With evGW0 from r2SCAN, we obtain for demicheleite-(Cl) (bismuth sulfide chloride) (Pnma, No. 62) a minimum vertical QP gap in eigenvalue-only self-consistent GW with fixed W (evGW0) of 3.02 eV. Experiment gives BiSCl (Pnma) a band gap of 1.89 eV (experimental value quoted from Springer Materials).
With evGW0 from PBE, we obtain for ZnB2Se4 (I-4, No. 82) a minimum vertical QP gap in eigenvalue-only self-consistent GW with fixed W (evGW0) of 3.66 eV.
Calculations on Li2ZnGeTe4 (I-4, No. 82) with evGW0 from PBE yield a minimum vertical QP gap in eigenvalue-only self-consistent GW with fixed W (evGW0) of 2.44 eV.
With evGW0 from r2SCAN, we obtain for tellurium tetrachloride (TeCl4) (Fdd2, No. 43) a minimum vertical QP gap in eigenvalue-only self-consistent GW with fixed W (evGW0) of 4.40 eV.
With evGW0 from r2SCAN, we obtain for Zn2SnO4 (P4122) a minimum vertical QP gap in eigenvalue-only self-consistent GW with fixed W (evGW0) of 4.04 eV.
Calculations on Zn4SbPI2 (I-4, No. 82) with evGW0 from r2SCAN yield a minimum vertical QP gap in eigenvalue-only self-consistent GW with fixed W (evGW0) of 2.74 eV.
Calculations on Sr3In2As4 (C2/c) with evGW0 from r2SCAN yield a minimum vertical QP gap in eigenvalue-only self-consistent GW with fixed W (evGW0) of 1.54 eV.
With evGW0 from r2SCAN, we obtain for La3PSe3 (Pm-3m, No. 221) a minimum vertical QP gap in eigenvalue-only self-consistent GW with fixed W (evGW0) of 1.42 eV.
Calculations on Be2VN3 (Cmc2_1, No. 36) with evGW0 from r2SCAN yield a minimum vertical QP gap in eigenvalue-only self-consistent GW with fixed W (evGW0) of 3.34 eV.
Calculations on Ge3SeS2 (Pnma, No. 62) with evGW0 from r2SCAN yield a minimum vertical QP gap in eigenvalue-only self-consistent GW with fixed W (evGW0) of 1.90 eV.
Calculations on ZnBe(CN2)2 (C222, No. 21) with evGW0 from PBE yield a minimum vertical QP gap in eigenvalue-only self-consistent GW with fixed W (evGW0) of 6.29 eV.
With evGW0 from r2SCAN, we obtain for CsBrCl2 (Pnma) a minimum vertical QP gap in eigenvalue-only self-consistent GW with fixed W (evGW0) of 5.92 eV.